DFT results

r2SCAN gives Al6PAs4Sb [Pmm2] (remark: without LO-TO splitting) a maximum zone-center phonon frequency (no LO-TO splitting) of 428 cm^-1. r2SCAN predicts that In3AlP2As2 [R3m] has an E_form of -0.44 eV atom⁻¹. HSE06+BSE gives zirconium orthosilicate (ZrSiO4) [I-4m2] an exciton binding energy (lowest direct state) of 1.605 eV, an E_X (lowest bright state) of 4.964 eV and a refractive index n at 589 nm with electron-hole interaction of 1.618. As measured, ZrSiO4 (phase not stated) has a refractive index of 1.97 (at 589 nm). LDA gives ZnPd2In [P4/mmm] a bulk modulus B_0 of 168 GPa. PBEsol+D3(BJ) gives SrMg2S3 [P-3m1] an effective mass of electrons of 0.44 m₀. HSE06 gives CuNiSn4 [R-3m] a lowest ω_opt(Γ) (< 0 if imaginary) of 65.66 cm^-1. LMBJ predicts that CaZn2Ga2N4 [Cm] has an effective mass of electrons of 0.26 m₀. LDA gives SrNbNO2 [I4cm] (under uniaxial strain of -1% in the [110] direction) a calculated bandgap of 1.37 eV. When unstrained SrNbNO2 (alloy, I4/mcm) is measured, the band gap is 1.9 eV (optical absorption edge).